DFT results

hexagonal MoZrS₄ [P6̄m2, #187], +1.6% uniaxial strain along [0001]; PBE+D3(BJ); average transverse strain -0.054 %
monoclinic NbTaO₄ [P2₁/c, #14], +3% uniaxial strain along [100]; r²SCAN; calculated electronic band gap 0.00 eV
monoclinic AlIn₃N₄ [Cm, #8], -1.5% biaxial strain in the (001) plane; r²SCAN; maximum first-shell bond length around nitrogen 2.218 Å; perpendicular strain ε_⊥ along the (001) normal 1.361 %
KIn2CSb [P4mm]; r²SCAN; V/N 28.2 Å³/atom
γ-TeO2 [P212121], +1.5% biaxial strain in the (001) plane, other dimensions held; HSE06@PBE; calculated electronic band gap 4.04 eV [expt.: unstrained TeO2 (α, P41212): optical gap = 3.75 eV]
cubic GaAl₃As₄ [P4̄3m, #215], -0.75% biaxial strain in the (111) plane; MACE-MPA-0 (machine-learned potential); V/N 23.2 Å³/atom
orthorhombic CoPdGe₂ [Pmn2₁, #31]; GGA-PBEsol; DOS within ~0.2 eV of E_F 0.387 states/eV per atom
tetragonal Sc₂PBr [P4/mmm, #123], at 12 GPa; PET-MAD-S 1.6 (machine-learned potential); V/N 16.7 Å³/atom
trigonal MoSSe [P3m1, #156]; HSE06@PBE; calculated electronic band gap 1.10 eV [expt.: MoSSe (P3m1): optical gap = 1.78 eV (film, 1 layer, 0 K, photoluminescence of the neutral exciton)]
trigonal SbGaAlP₃ [P3m1, #156]; GGA-PBE; DOS within ~0.2 eV of E_F 0.288 states/eV per atom
cubic ruthenium diselenide; LDA; bulk elastic modulus 168 GPa
Li2CdNb2O7 [I4/mmm]; MACE-MPA-0 (machine-learned potential) (remark: without LO-TO splitting); ω_max(Γ) 746 cm-1
monoclinic Ga₃P₂As [Cc, #9]; GGA-PBEsol; density 4.585 g/cm^3; average nearest-neighbor distance 2.367 Å; lattice constant a 6.745 Å; b-axis lattice constant 11.69 Å; length of lattice vector c 6.744 Å; interaxial angle β in the conventional cell 109.4 degrees
monoclinic InCuBr₄ [P2/m, #10]; PBE+D3(BJ); ΔH_f -0.78 eV/atom
hexagonal NbInS₄ [P6̄m2, #187], +2% uniaxial strain along [11-20]; optB88-vdW; DOS within ~0.2 eV of E_F 1.054 states/eV per atom; elastic strain energy 1.613 meV atom⁻¹; σ_uniaxial (tensile > 0) 1.241 GPa
cubic YLi₂ [Fd3̄m, #227]; LDA; DOS within ~0.2 eV of E_F 0.860 states/eV per atom; Voigt–Reuss–Hill shear modulus 9.11 GPa; aggregate Young's modulus Y (VRH) 24.62 GPa; elastic modulus C11 42.96 GPa; elastic modulus C12 19.94 GPa; elastic modulus C44 7.79 GPa
hexagonal NbTaN₂ [P6̄, #174], +3% uniaxial strain along [0001]; GGA-PBEsol; V/N 11.4 Å³/atom
orthorhombic MoVNbHfO₈ [Pmmm, #47]; HSE; magnetization M 0.33 μ_B/atom
Ta2Pt2SSe7 [Pm], +2.25% biaxial strain in the (001) plane; PBE+D3(BJ); DOS within ~0.4 eV of E_F 0.364 states/eV per atom; elastic strain energy 9.331 meV atom⁻¹; half-trace of the in-plane stress tensor (compression negative) 3.231 GPa
cubic PtCo₃Fe₄ [Im3̄m, #229]; EAM (force field) (remark: without LO-TO splitting); ω_max(Γ) 322 cm-1
trigonal Al₂AsBi [P3m1, #156], on the lattice of Al2AsSb; HSE (remark: doubtful: the step to a band edge, which was taken from another method's bands, may not hold here); calculated electronic band gap 0.38 eV
monoclinic PtZrS₄ [P2/m, #10]; rev-vdW-DF2; V/N 20.3 Å³/atom
tetragonal Sn₄PbTe₅ [I4/mmm, #139], +3% biaxial strain in the (100) plane, other dimensions held; rSCAN; elastic strain energy 17.62 meV atom⁻¹; half-trace of the in-plane stress tensor (compression negative) 2.645 GPa
AlLuO3 [P-3m1]; MACE-MPA-0 (machine-learned potential); ΔH_f -3.11 eV/atom
cubic lithium oxide [Pn3̄m, #224]; GGA-PBEsol; wavenumber of the lowest-lying optical phonon at the Brillouin zone centre (negative if imaginary) -87.07 cm-1
orthorhombic Ni₄GeSi₃ [Amm2, #38], +1.5% biaxial strain in the (001) plane, other dimensions held; MACE-MPA-0 (machine-learned potential); elastic strain energy 5.485 meV atom⁻¹; half-trace of the in-plane stress tensor (compression negative) 4.711 GPa
Cd2SSe [P-4m2], -2% uniaxial strain along [100]; GGA-PBEsol; elastic strain energy 2.259 meV atom⁻¹; σ_uniaxial (tensile > 0) -1.006 GPa
orthorhombic magnesium niobate [Cmmm, #65]; HSE06@PBE; calculated electronic band gap 4.19 eV [expt.: MgNb2O6 (Pbcn): optical gap = 4.2 eV (single crystal, 15 K, optical absorption edge)]
trigonal Zn₃CdS₄ [P3m1, #156], +4.5% shear strain between [0001] and [11-20]; Stillinger-Weber (force field); elastic strain energy 3.525 meV atom⁻¹; shear component of the stress tensor 1.240 GPa
cubic hafnium nitride [F4̄3m, #216]; LAK; DOS within ~0.2 eV of E_F 0.297 states/eV per atom; mean Fermi speed 7.896 10⁵ m/s
tetragonal Sr₂BaGe₃O₉ [P4/mmm, #123]; MACE-MPA-0 (machine-learned potential); Voigt–Reuss–Hill shear modulus 112.4 GPa; aggregate Young's modulus Y (VRH) 273.3 GPa; elastic modulus C11 265.9 GPa; elastic modulus C12 111.6 GPa; elastic modulus C13 107.5 GPa; elastic modulus C33 258.1 GPa
hexagonal ZrHfN₂ [P6̄m2, #187]; GGA-PBE; wavenumber of the lowest-lying optical phonon at the Brillouin zone centre (negative if imaginary) 149.0 cm-1